Q: What does r²SCAN give for rhombohedral LuMg2Cr3S8 in R-3m?
A: The cell volume per atom is 19.9 Å3/atom.

Q: What does r²SCAN+rVV10 give for antifluorite rubidium telluride in Fm-3m?
A: The cell volume per atom is 50.7 Å3/atom.

Q: What does r²SCAN give for cubic NaCa6La in Fm-3m (without spin polarization)?
A: The cell volume per atom is 42.0 Å3/atom.

Task: estimate the r²SCAN result for HfTiO4 in P21212.
Answer: cell volume per atom 11.2 Å3/atom

Q: What does r²SCAN give for Li3FeSi2O7 in P21?
A: The cell volume per atom is 11.0 Å3/atom.

Task: estimate the r²SCAN result for VFeCoGa in F-43m.
Answer: cell volume per atom 11.9 Å3/atom

Q: What does r²SCAN give for hexagonal hafnium nitride (HfN) in P63/mmc?
A: The cell volume per atom is 11.8 Å3/atom.
As measured, HfN (Fm-3m) has a volume of 11.53 Å³/atom (diffraction).

Task: estimate the r²SCAN result for LaMn4Si2 in Cmmm.
Answer: cell volume per atom 17.8 Å3/atom

Task: estimate the r²SCAN result for tetragonal CaMn2Ge2 in I4/mmm.
Answer: cell volume per atom 18.9 Å3/atom
Experiment gives CaMn2Ge2 (I4/mmm) a volume of 18.92 Å³/atom (diffraction).

Q: What does r²SCAN give for tetragonal NaCaBN2 in I-4m2?
A: The cell volume per atom is 17.6 Å3/atom.

Q: What does r²SCAN give for TbRh2Ge2 in I4/mmm?
A: The cell volume per atom is 17.4 Å3/atom.
Measurements on it find a volume of 17.43 Å³/atom (diffraction).

Task: estimate the r²SCAN result for ullmannite-type PdSbS in P213.
Answer: cell volume per atom 20.3 Å3/atom

Task: estimate the r²SCAN result for orthorhombic Pr2Cu2Ag in Cmmm.
Answer: cell volume per atom 22.5 Å3/atom

Task: estimate the r²SCAN result for orthorhombic Sr3Zr2O7 in Ccce.
Answer: cell volume per atom 14.8 Å3/atom

Q: What does r²SCAN give for LiNb2O5 in P1?
A: The cell volume per atom is 11.6 Å3/atom.

Task: estimate the r²SCAN result for FeB2 in Pnma.
Answer: cell volume per atom 7.1 Å3/atom
As measured, FeB2 (P6/mmm) has a volume of 8.12 Å³/atom (diffraction).

Task: estimate the r²SCAN+U result for monoclinic AgMnAs2O7 in P21/c.
Answer: cell volume per atom 13.0 Å3/atom

Task: estimate the r²SCAN result for Cs2As3 in Fmmm.
Answer: cell volume per atom 40.5 Å3/atom

Q: What does r²SCAN give for monoclinic Hf2NiGa3 in Cm?
A: The cell volume per atom is 16.1 Å3/atom.

Q: What does r²SCAN give for InGaAsP in R3m?
A: The cell volume per atom is 24.2 Å3/atom.

Q: What does r²SCAN give for Hf2CoIn in Fm-3m?
A: The cell volume per atom is 18.8 Å3/atom.

Q: What does r²SCAN give for DyMn6GaGe5 in P-6m2?
A: The cell volume per atom is 15.3 Å3/atom.

Q: What does r²SCAN give for LaAu in Pm-3m?
A: The cell volume per atom is 26.9 Å3/atom.

Task: estimate the r²SCAN result for CuCd2GaTe4 in I-42m.
Answer: cell volume per atom 31.1 Å3/atom

Task: estimate the r²SCAN result for rhombohedral Ag6MgF12 in R-3.
Answer: cell volume per atom 14.1 Å3/atom

Task: estimate the r²SCAN+U result for tetragonal CsBa2Cr2F11 in I4/mmm.
Answer: cell volume per atom 17.2 Å3/atom
Experimentally, it has a volume of 17.24 Å³/atom (293 K, diffraction).

Q: What does r²SCAN give for orthorhombic Mn2Rh3Al in Cmmm?
A: The cell volume per atom is 13.7 Å3/atom.

Task: estimate the r²SCAN+rVV10 result for monoclinic RbTe4 in P21/c.
Answer: cell volume per atom 38.9 Å3/atom

Q: What does r²SCAN+U give for monoclinic Ca6Co3FeO12 in C2?
A: The cell volume per atom is 11.2 Å3/atom.

Q: What does r²SCAN give for monoclinic MnRu3Si8 in C2/m?
A: The cell volume per atom is 13.7 Å3/atom.

Q: What does r²SCAN give for hexagonal NiAuSn in P63/mmc?
A: The cell volume per atom is 17.1 Å3/atom.

Task: estimate the r²SCAN result for Tl2Ag2ThSe4 in C2/m.
Answer: cell volume per atom 27.4 Å3/atom